Computed values

[hybrid DFT (HSE06)] lithium metagermanate in Cmc21: calculated smallest valence-to-conduction band separation at the same k-point = 5.78 eV, crystallographic density Dx = 3.50 g/cm3, energy relative to competing phases = -37 meV/atom [experiment: optical gap = 6.0 eV, density = 3.5 g/cm³ (single crystal, 293 K, ultrasonic velocity)]